r2SCAN meta-GGA predicts that Mn2FeNiSb2 (#115) has an atomic volume of 17.6 Å3/atom.
r2SCAN meta-GGA predicts that Fe6ZnInN2 (#166) has an atomic volume of 11.6 Å3/atom.
r2SCAN meta-GGA predicts that BaO2H2(O2) (#2) has an atomic volume of 11.7 Å3/atom.
r2SCAN meta-GGA gives Pb2WO5 (#12) an atomic volume of 17.6 Å3/atom.
r2SCAN meta-GGA predicts that Na2MnSe3 (C2/m) has an atomic volume of 22.0 Å3/atom.
r2SCAN meta-GGA predicts that RbMn2AsPo (I4mm) has an atomic volume of 28.9 Å3/atom.
r2SCAN meta-GGA gives NiScTe (#62) an atomic volume of 18.0 Å3/atom.
r²SCAN+rVV10 predicts that TlLuTe2 (#166) has an atomic volume of 33.0 Å3/atom.
HSE06 hybrid DFT predicts that TlAgF2 (#225) has an atomic volume of 16.5 Å3/atom.
r²SCAN+rVV10 gives Na2V4O11 (C2/m) an atomic volume of 11.8 Å3/atom.
r²SCAN+rVV10 predicts that ThCr2Si2-type SrPd2Sb2 has an atomic volume of 23.4 Å3/atom.
r2SCAN meta-GGA gives Co4ZnAl3 (#229) an atomic volume of 11.3 Å3/atom.
r²SCANh gives NaAlS2 (#140) an atomic volume of 19.9 Å3/atom.
HSE06 hybrid DFT predicts that BaAl2Se2S2 (#5) has an atomic volume of 27.5 Å3/atom.
r²SCAN+rVV10 predicts that TiCoBi (#216) has an atomic volume of 17.7 Å3/atom.
In the lab, La2CrO6 (C2/c) shows a volume of 14.26 Å³/atom (diffraction). DFT (PBE) predicts that La2CrO6 (C2/c) has an atomic volume of 14.5 Å3/atom.
r²SCAN+rVV10 predicts that Ga4B9N9Se4 (#156) has an atomic volume of 14.0 Å3/atom.
As measured, SnO (P4/nmm) has a volume of 18.13 Å³/atom (296 K, diffraction). DFT (PBE) gives SnO (#63) an atomic volume of 19.9 Å3/atom.
DFT (PBE) predicts that Tl2Ni3S4 (#70) has an atomic volume of 21.7 Å3/atom.
HSE06+D3 gives AgTiO2F (#24) an atomic volume of 11.3 Å3/atom.
r²SCAN+rVV10 predicts that Tl3NbS4 (#217) has an atomic volume of 27.9 Å3/atom.
r2SCAN meta-GGA gives ScNbAl6 (#123) an atomic volume of 16.6 Å3/atom.
Experiment gives Ba2Cu3O4Br2 (I4/mmm) a volume of 20.31 Å³/atom (diffraction). r2SCAN meta-GGA predicts that Ba2Cu3O4Br2 (#139) has an atomic volume of 20.7 Å3/atom.
DFT (PBE) predicts that Ce2Ti3Ge4 (#14) has an atomic volume of 19.4 Å3/atom.